## La4Zr3O12 (R-3), -1.6% biaxial strain in the (10-10) plane
r2SCAN results
calculated E_gap: 4.44 eV

## HfSnS₃Se, free-standing 2D crystal
PBEsol results
density of states within about 0.2 eV of the Fermi energy: 0.138 states/eV per atom

## AgInS2 (Pmn21)
r2SCAN results
density: 4.775 g/cm3
average nearest-neighbor distance: 2.448 angstrom
expt.: AgInS2 (chalcopyrite, I-42d): density = 5 g/cm³ (low-temperature form)

## molybdenum(IV) selenide (MoSe₂), free-standing 2D crystal
PBEsol results
valence band maximum below the vacuum level: 5.36 eV

## Sn3Ge (P3m1), on the lattice of Sn3Si
PBE results
calculated E_gap: 0.00 eV

## Sc3InAl2N6 (P4mm), +0.8% biaxial strain in the (001) plane
PET-MAD-S 1.6 (machine-learned potential) results
remark: without LO-TO splitting
highest phonon wavenumber at q = 0 (without LO–TO splitting): 821 cm^-1

## ZrTiN2 (Cmmm), +1% biaxial strain in the (010) plane, other dimensions held
r2SCAN results
calculated E_gap: 0.00 eV

## ordered AlP₀.₂As₀.₂Sb₀.₆ (R3m, rhombohedral)
PET-OMat-S (machine-learned potential) results
E_form: -0.25 eV/atom

## MnGaSe2I (P2/m), on the lattice of MnGaSe2Br
MS2 results
magnetic moment: 0.98 μB per atom

## Sr3ZrHfTiO9 (Amm2), +1.5% biaxial strain in the (100) plane, other dimensions held
PET-OMAD-S (machine-learned potential) results
E(ε) − E(0): 6.766 meV atom⁻¹
⟨σ_∥⟩ (tension positive): 5.286 GPa

## α-tungstic oxide (P4/ncc, tetragonal)
r2SCAN results
E_form: -2.31 eV/atom
expt.: WO3 (monoclinic, P21/c): formation enthalpy = -842.7 kJ/mol, or -2.184 eV/atom (298 K)

## FeCoB2 (Pmn21), -1.5% biaxial strain in the (010) plane
PBEsol results
density of states within about 0.2 eV of the Fermi energy: 0.597 states/eV per atom
DOS spin polarization near E_F: -64.46 %
max. atomic spin moment m_s: 1.144 Bohr magnetons
E(ε) − E(0): 4.800 meV atom⁻¹
⟨σ_∥⟩ (tension positive): -6.879 GPa

## MoSSe, sheet
GFN1-xTB (tight binding) results
m_e*: 0.56 m_0

## YAl₂GaN₄ (Cmmm, orthorhombic), +4.5% equibiaxial strain in (010)
PBE results
a-axis lattice constant: 6.471 angstrom
b-axis length: 8.308 angstrom
lattice parameter c: 3.280 angstrom
density: 5.058 g/cm3
average nearest-neighbor distance: 2.043 angstrom
minimum distance from N to its nearest neighbors: 1.938 angstrom

## AgBiPCl, free-standing 2D crystal, in-plane ε_xx = ε_yy = +2%
MACE-MPA-0 (machine-learned potential) results
lowest ω_opt(Γ) (< 0 if imaginary): -37.06 cm^-1

## GaAl2As2Bi (P3m1)
r2SCAN results
cell volume per atom: 25.8 A^3/atom

## LaLuO3 (P-3m1)
PBEsol results
cell volume per atom: 14.3 A^3/atom

## Ba3O2Se (P-3m1)
GW (G0W0@PBE) results
calculated E_g^dir: 3.062 eV

## 1T-PtSe2 (P-3m1), on the lattice of PtS2
rev-vdW-DF2 results
density of states within about 0.2 eV of the Fermi energy: 0.303 states/eV per atom
mean Fermi velocity ⟨v_F⟩: 4.936 10⁵ m/s
G_Hill: 51.20 GPa
polycrystalline Young's modulus (Hill): 135.0 GPa
second-order elastic constant C11: 241.1 GPa
second-order elastic constant C12: 108.1 GPa

## MgCu2-type ScAl₂
PBE results
cell volume per atom: 18.2 A^3/atom

## cubic zirconium oxide sulfide
PBE results
a-axis lattice constant: 5.749 angstrom
density: 4.869 g/cm3
average nearest-neighbor distance: 2.262 angstrom
minimum distance from O to its nearest neighbors: 2.098 angstrom
maximum first-shell bond length around oxygen: 2.098 angstrom
expt.: a = 5.696 Å, density = 4.87 g/cm³ (cubic)

## Pb₃Si₅ (Amm2, orthorhombic)
PET-MAD-S 1.6 (machine-learned potential) results
E_form: 0.35 eV/atom

## Ag₂Br₃ (R-3c, rhombohedral)
PBEsol results
E_form: -0.38 eV/atom

## magnesium metagermanate (MgGeO₃) (C2/m, monoclinic), +1% equibiaxial strain in (001)
MACE-MPA-0 (machine-learned potential) results
cell volume per atom: 11.5 A^3/atom
expt.: unstrained MgGeO3 (C2/c): volume = 10.88 Å³/atom (293 K, diffraction)